DFT results

Crystal; Symmetry; Case; measured; Theory; Remark; Result
Nb4TaN5; P-6m2; point defect W_Ta, 1-in-4 replacement; -; DFT (PBEsol); -; near-Fermi-level density of states (DOS, window half-width ≈ 0.4 eV) 0.096 states/eV per atom
B2CTe; R3m; Se substituting for Te, 1 in 7; -; r2SCAN meta-GGA; doubtful: it includes the strain energy of another functional's geometry; substitution energy E_sub -2.12 eV
γ-GaSe; R3m; two-dimensional structure, 4 ML; GaSe (phase not stated): electron affinity = 3.35 eV; r2SCAN+rVV10; doubtful; electron affinity 3.99 eV
hcp Rh; P63/mmc; (10-11) surface, 12.3 Å film; -; optB88-vdW; -; near-Fermi-level density of states (DOS, window half-width ≈ 0.2 eV) 1.707 states/eV per atom
CuNiCo; P3m1; neutral point defect Ni_Co, vs. pure elements, 27 atoms/cell; -; PET-OMat-S (machine-learned potential); -; defect formation enthalpy ΔH_f -0.09 eV
Cd3SSe2; R3; -; -; DFT (PBE); doubtful: it includes the strain energy of another functional's geometry; E_f -0.62 eV atom⁻¹
CaGa2; P63/mmc; -; formation enthalpy = -116 kJ/mol, or -0.402 eV per atom (give or take 0.05, at 298 K, by liquid-gallium solution calorimetry); revPBE; doubtful: it includes the strain energy of another functional's geometry; E_f -0.52 eV atom⁻¹
Cd3S2Se; P3m1; (11-20) surface, 8.5 Å film; -; r2SCAN meta-GGA; doubtful: it includes the strain energy of another functional's geometry; specific surface energy 0.40 J/m^2